Computed values

r2SCAN+D3(BJ) run on GeO2 (#119) finished: cell volume per atom = 17 Å³/atom [experiment: GeO2 (P42/mnm): volume 9.23 Å³/atom (diffraction)]
HSE12 run on Pb2GeSSe5 (#156) finished: calculated bandgap = 0.0 eV
DD-r2SCANH run on InAgRb2Cl6 double perovskite (#225) finished: calculated bandgap = 3.9 eV
MS-B86bl run on GaIn3Y4Se2 (#6), +2.4% [010] uniaxial strain finished: density of states within about 0.2 eV of the Fermi energy = 0.231 states/eV per atom, energy difference ΔE with respect to the unstrained lattice = 3.635 meV atom⁻¹, applied uniaxial stress (σ > 0 for tension) = 2.074 GPa
PET-OMAD-S (machine-learned potential) run on γ-MoC (#187), (0001) in-plane biaxial strain of +2% finished: energy difference ΔE with respect to the unstrained lattice = 15.71 meV atom⁻¹, avg. in-plane stress (+ = tension) = 12.08 GPa
GGA-PBEsol run on Mo3TaTi2 (#35) finished: ρ(300 K) = 25 μΩ-cm
r²SCAN run on CsK2Rb2F5 (C2/m) finished: cell volume per atom = 22 Å³/atom
optB86b-vdW run on Al2NaLiS4 (#82) finished: ΔH_f = -1.4 eV atom⁻¹
r2SCAN+D3(BJ)-ATM run on VSr3PO8 (#160) (remark: without LO-TO splitting) finished: highest-frequency Γ mode without LO–TO splitting = 1036 cm^-1
r2SCAN+rVV10 run on GaAl3Zn4Y2 (#21) finished: cell volume per atom = 18 Å³/atom
HSE06 run on HgCd4S4Te (#44), (001) in-plane biaxial strain of +2% (remark: without LO-TO splitting) finished: highest-frequency Γ mode without LO–TO splitting = 266 cm^-1
GFN1-xTB (tight binding) run on TiSe (P-6m2), on the lattice of TiS (remark: without LO-TO splitting) finished: highest-frequency Γ mode without LO–TO splitting = 270 cm^-1
optB88-vdW run on SnZrBa2N4 (#82) finished: lowest Γ-point phonon frequency excluding acoustic modes (imaginary reported as negative) = 101.5 cm^-1
vdW-DF-cx run on NiCaPN (#129) finished: density of states within about 0.2 eV of the Fermi energy = 0.393 states/eV per atom
r²SCAN run on NbZnF6 (#149), P = 10 GPa finished: a = 4.691 Å, unit-cell edge length c = 4.709 Å, crystallographic density D_x = 5.038 g/cm³, average nearest-neighbor distance = 1.964 Å, shortest Nb–neighbor distance in the first coordination shell = 1.963 Å, maximum distance from Nb to its first-shell neighbors = 1.963 Å
SevenNet-l3i5 (machine-learned potential) run on MgHfPtPd (F-43m) finished: B_0 = 145 GPa
GGA-PBEsol run on AlIr2HfY (#119) finished: density of states within about 0.2 eV of the Fermi energy = 0.683 states/eV per atom
GGA-PBEsol run on HfZrMoIr (P4mm) (remark: without LO-TO splitting) finished: highest-frequency Γ mode without LO–TO splitting = 218 cm^-1
MACE-MPA-0 (machine-learned potential) run on Zn3MgCd2O6 (#1) finished: B_0 = 109 GPa
HSE06 run on BaSeI (Immm) finished: calculated minimum vertical band gap = 3.161 eV
GGA-PBEsol run on AuAg2Na3F6 (#12) finished: static ε_r = 6
r2SCAN+D3(BJ)-ATM run on In3Ga2AlAs6 (C222) finished: ΔH_f = -0.4 eV atom⁻¹
r2SCAN+D4 run on SiC (#136), -3% axial strain along [100] at fixed cross-section finished: energy difference ΔE with respect to the unstrained lattice = 12.11 meV atom⁻¹, applied uniaxial stress (σ > 0 for tension) = -11.79 GPa
GGA-PBEsol run on AlBP2 (Pmn21) finished: calculated minimum vertical band gap = 0.514 eV
HSE06 run on Pd2Fe4Nb5Ti (#139) finished: density of states within about 0.4 eV of the Fermi energy = 0.493 states/eV per atom
r²SCAN run on Ca5NbO6 (C2/m) finished: cell volume per atom = 13 Å³/atom
GW (G0W0@HSE06) run on Li2KF3 (#71), (010) in-plane biaxial strain of +1.6% finished: calculated bandgap = 11.7 eV
r²SCAN run on InCuAuHf (#216), cell parameters taken from HfPdCuIn finished: calculated bandgap = 0.0 eV
AM05 run on CoV3Hf2 (#166), -1% [11-20] uniaxial strain finished: density of states within about 0.2 eV of the Fermi energy = 0.837 states/eV per atom
HSEsol run on GaLi3 (#225), (110)-plane biaxial strain: -3.6%, cell clamped out of plane finished: density of states within about 0.2 eV of the Fermi energy = 0.318 states/eV per atom, average Fermi velocity = 9.796 10⁵ m/s, energy difference ΔE with respect to the unstrained lattice = 9.741 meV atom⁻¹, avg. in-plane stress (+ = tension) = -3.178 GPa
GFN1-xTB (tight binding) run on Ga4PAs2Sb (#82) (remark: without LO-TO splitting) finished: highest-frequency Γ mode without LO–TO splitting = 291 cm^-1
r2SCAN+SOC run on AuNb7 (#123), P = 4 GPa finished: cell volume per atom = 18 Å³/atom